DFT results

Calculations on gallium orthovanadate (P2/c) with r²SCAN+U yield a ΔEf of -2.2 eV/atom.

With DFT-r2SCAN, we obtain for Dy6TeO12 (P21/c) a ΔEf of -3.4 eV/atom.

With HSEsol, we obtain for NaCdAs (Pbca) a ΔEf of -0.4 eV/atom.

Calculations on cubic Laves phase ThOs2 with DFT-r2SCAN yield a ΔEf of -0.2 eV/atom.

With r²SCAN+rVV10, we obtain for Bi5Sb3S12 (R3) a ΔEf of -0.3 eV/atom.

With DFT-r2SCAN, we obtain for CoGaAl (Pnma) a ΔEf of -0.3 eV/atom.

Calculations on Sr2CaHgHf2ZrTiO12 (P1) with DFT-r2SCAN yield a ΔEf of -3.2 eV/atom.

With r²SCAN+rVV10, we obtain for Ba6Bi3O2 (I4/mmm) a ΔEf of -1.8 eV/atom.

With r²SCAN+rVV10, we obtain for Cs3BiTe3 (Pnma) a ΔEf of -1.0 eV/atom.

With vdW-DF-cx, we obtain for TlNbI3BrCl2 (P1) a ΔEf of -0.8 eV/atom.

Calculations on Fe3W3C-type Zr3V3O with DFT-r2SCAN yield a ΔEf of -0.9 eV/atom.

Calculations on fcc Zr2Ni with DFT-r2SCAN yield a ΔEf of -0.2 eV/atom. Experimentally, Zr2Ni (I4/mcm) has a formation enthalpy of -112 kJ/mol (powder, calorimetry).

Calculations on NaMgSb (P4/nmm) with r²SCAN+rVV10 yield a ΔEf of -0.6 eV/atom.

Calculations on HoS2 (P-1) with DFT-r2SCAN yield a ΔEf of -2.0 eV/atom.

With r²SCAN+rVV10, we obtain for Ge3SiTe6 (P1) a ΔEf of -0.1 eV/atom.

With DFT-r2SCAN, we obtain for Sc2Si4O11 (C2) a ΔEf of -3.3 eV/atom.

Calculations on wurtzite InAs (P63mc) with r²SCAN+rVV10 yield a ΔEf of -0.4 eV/atom. In experiments on InAs (ZnS type, F-43m), the formation enthalpy is -57.7 kJ/mol (298 K).

With r²SCAN+rVV10, we obtain for Mg2PtAg (Fm-3m) a ΔEf of -0.6 eV/atom.

Calculations on InBi (P4/mmm) with DFT-PBEsol yield a ΔEf of 0.0 eV/atom.

Calculations on TlAuS (Cmce) with DFT-r2SCAN yield a ΔEf of -0.3 eV/atom.

With r²SCANh, we obtain for Cu3V4WO16 (P-1) a ΔEf of -2.0 eV/atom.

Calculations on BaMg2Sb2 (P-3m1) with DFT-r2SCAN yield a ΔEf of -1.0 eV/atom.

With DFT-r2SCAN, we obtain for Pd3SnO8 (Pmn21) a ΔEf of -0.8 eV/atom.

With DFT-r2SCAN, we obtain for Bi2OS2 (P4/nmm) a ΔEf of -0.7 eV/atom.

Calculations on tricobalt phosphide (Cmcm) with DFT-r2SCAN yield a ΔEf of -0.2 eV/atom.

Calculations on Cs4HfSe4 (P-43n) with r²SCAN+rVV10 yield a ΔEf of -1.6 eV/atom.

With DFT-HSE06, we obtain for CuMgN (P63/mmc) a ΔEf of -0.3 eV/atom.

Calculations on Ti3BeB5 (Cmcm) with DFT-r2SCAN yield a ΔEf of -0.9 eV/atom.

Calculations on Cs3KFeCrO8 (P3m1) with r²SCAN+U yield a ΔEf of -1.8 eV/atom.

Calculations on PbBi2Se4 (R-3m) with r²SCAN+rVV10 yield a ΔEf of -0.5 eV/atom.

With r²SCAN+U, we obtain for spinel zinc cobaltite a ΔEf of -1.4 eV/atom.

With DFT-r2SCAN, we obtain for LaAlN2 (I-42d) a ΔEf of -1.4 eV/atom.